With DFT-r2SCAN, we obtain for defect chalcopyrite zinc selenogallate (+2% biaxial strain in the (001) plane, other dimensions held) a hole mass (harmonic mean over directions) of 0.362 m_e, an energy relative to the unstrained cell of 4.918 meV/atom and a mean in-plane stress, positive in tension of 1.771 GPa.
With PBE+U, we obtain for Rb2V2O3F2 (C2/m) an energy of formation of -2.54 eV/atom.
Calculations on TiHfNb3Ru5 (Pm) with DFT-r2SCAN yield a theoretical band gap of 0.00 eV.
With SevenNet-0 (machine-learned potential), we obtain for MoVB2 (I4_1md) a volume of 9.8 Å³/atom.
With GW (G₀W₀@PBE), we obtain for ScBi2AlO6 (R3) (+3% biaxial strain in the (0001) plane) a theoretical band gap of 3.75 eV.
Calculations on Al2Ga2P3As (Pm) (at 2 GPa) with GLLB-SC yield a hole mass (harmonic mean over directions) of 0.357 m_e.
Calculations on MgCdZn4O6 (Cm) with MACE-MPA-0 (machine-learned potential) yield a volume of 13.0 Å³/atom.
Calculations on PbSiGe6 (Amm2) (-0.8% uniaxial strain along [010]) with DFT-PBE yield an energy relative to the unstrained cell of 0.467 meV/atom and a uniaxial stress, positive in tension of -0.712 GPa.
Calculations on Li6S2HI (C2) with PBEsol+D3 yield a volume of 17.2 Å³/atom.
With PBEsol+D3, we obtain for AuAlS2 (P63/mmc) a theoretical smallest direct gap of 1.721 eV.
Calculations on Co2PtGe (Fm-3m) with SevenNet-l3i5 (machine-learned potential) (remark: without LO-TO splitting) yield a top optical phonon of 229 cm-1.
With GW (G₀W₀@PBE), we obtain for ScAlN2 (P-6m2) a theoretical band gap of 2.84 eV.
With r²SCAN+D4, we obtain for Sr3SSe2 (P-6m2) a mean electron mass of 0.65 m_e.
Calculations on B2NP (P-4m2) with r²SCAN+SOC yield a mean electron mass of 0.28 m_e.
Experimentally, unstrained PbTe (rock salt, Fm-3m) has a band gap of 0.19 eV (4 K, earlier experiment). Calculations on rock salt lead monotelluride (Fm-3m) (+0.5% biaxial strain in the (001) plane) with GW (G₀W₀@PBEsol) yield a theoretical band gap of 1.07 eV.
With MACE-MPA-0 (machine-learned potential), we obtain for MnPtNi2 (C2/m) a volume of 12.9 Å³/atom.
With EAM (force field), we obtain for Co3Cu4Al (P3m1) a bulk modulus of 102 GPa.
With DFT-r2SCAN, we obtain for MgCd3ZnTe5 (Cm) (+1% biaxial strain in the (001) plane) a volume of 33.8 Å³/atom.
Calculations on Ge3C (R3m) with PET-MAD-S 1.6 (machine-learned potential) yield a volume of 17.0 Å³/atom.
With DFT-PBE, we obtain for GeSi7 (R3) a density of states within about 0.2 eV of the Fermi level of 0.114 states/eV per atom.
As measured, LiAlO2 (P41212) has a volume of 10.43 Å³/atom (345 K, diffraction). With PBEsol+D3, we obtain for alpha-lithium aluminium oxide a volume of 7.9 Å³/atom.
With GW (G₀W₀@PBE), we obtain for Cd2SeTe (P3m1) a theoretical smallest direct gap of 0.851 eV.
Calculations on ScInGa2O6 (R3) (+2.4% biaxial strain in the (0001) plane) with MACE-MPA-0 (machine-learned potential) yield a volume of 11.5 Å³/atom.
Calculations on Cd2SSe (Cm) with DFT (LDA) yield a hole mass (harmonic mean over directions) of 0.200 m_e.
Calculations on Fe2Pt3Ni3 (P-4m2) with PET-OMat-S (machine-learned potential) yield a lowest optical phonon at the zone centre (negative if imaginary) of 90.08 cm⁻¹.
Experiment gives unstrained SiC (4H, P63mc) an electron mass of 0.36 m_e (300 K). Calculations on 4H-carborundum (+1.5% biaxial strain in the (0001) plane, other dimensions held) with revPBE yield a mean electron mass of 0.35 m_e.
With PBE+D3(BJ), we obtain for W2MoReS8 (P3m1) (+0.8% biaxial strain in the (11-20) plane) a strain normal to the (11-20) plane of -0.168 %.
With optB86b-vdW, we obtain for ThPt5 (P6/mmm) a density of states within about 0.2 eV of the Fermi level of 0.760 states/eV per atom.
Experimentally, MnS (F-43m) has a volume of 21.95 Å³/atom (diffraction). With WC, we obtain for manganous sulfide (Cmc2_1) a volume of 19.4 Å³/atom.
Calculations on Pb2HfTiO6 (P4/mmm) with DFT-PBE (remark: doubtful) yield a mean electron mass of 0.78 m_e.
Calculations on In2Al3Sb5 (R3m) with r²SCAN+D3(BJ) yield an energy of formation of -0.20 eV/atom.
Calculations on In4AsPN2 (P-42m) with PET-OMAD-S (machine-learned potential) yield an elastic constant C44 of 37.32 GPa, a Poisson's ratio (Hill average) of 0.308, a Vickers hardness (empirical estimate) of 5.578 GPa, a longitudinal speed of sound in a polycrystal of 4.720 km/s, a transverse speed of sound in a polycrystal of 2.487 km/s and an elastic Debye temperature of 301.9 K.